Simulation summary

According to r2SCANh, claudetite (As2O3) (P21/c) has a calculated direct band gap of 5.32 eV. As measured, As2O3 (P21/c) has a band gap of 4.0 eV (monoclinic).

At the G0W0 from PBE level, wurtzite magnesium telluride (structure relaxed with r2SCAN+rVV10) shows a calculated direct band gap of 3.80 eV. As measured, MgTe (P63mc) has a band gap of 3.49 eV (β, wurtzite, direct).

According to DD-r2SCANH with spin-orbit coupling, RbAg2SbS4 (P3_221) (structure relaxed with r2SCAN+rVV10) has a calculated direct band gap of 2.23 eV.

At the PBE0 level, cesium tetrachloromercurate (Pnma) shows a calculated direct band gap of 5.17 eV.

At the HSE06+D3 level, Ag7PbP3S12 (P2_1/c) shows a calculated direct band gap of 2.69 eV.

At the r2SCANh level, spinel cadmium ferrite shows a calculated direct band gap of 2.89 eV. When CdFe2O4 (alloy, Fd-3m) is measured, the smallest direct gap is 2.1 eV (film, 130 nm, optical absorption).

At the HSE06 with spin-orbit coupling level, TlAsSe2 (P2_1/c) (structure relaxed with r2SCAN+rVV10) shows a calculated direct band gap of 1.41 eV.

According to r2SCANh, ruthenium diselenide (Pa-3) (r2SCAN-optimized structure) has a calculated direct band gap of 1.32 eV.

According to DFT-HSE06, NaCl-type barium selenide has a calculated direct band gap of 3.06 eV. As measured, it has a smallest direct gap of 3.66 eV (NaCl type, single crystal, 2 K, direct gap at X point).

At the r2SCAN0 level, CsCdAuS2 (Cmme) (structure relaxed with r2SCAN+rVV10) shows a calculated direct band gap of 4.26 eV.

At the PBE0 level, gamma-Ag2WO4 (Fd-3m) shows a calculated direct band gap of 4.10 eV. Measurements on it find a band gap of 3.21 eV (powder, diffuse reflectance).

At the mBJ level, cadmium chloride (R-3m) (structure relaxed with r2SCAN+rVV10) shows a calculated direct band gap of 5.82 eV. In experiments on CdCl2 (R-3m), the band gap is 6.4 eV (single crystal, near-normal-incidence reflectance).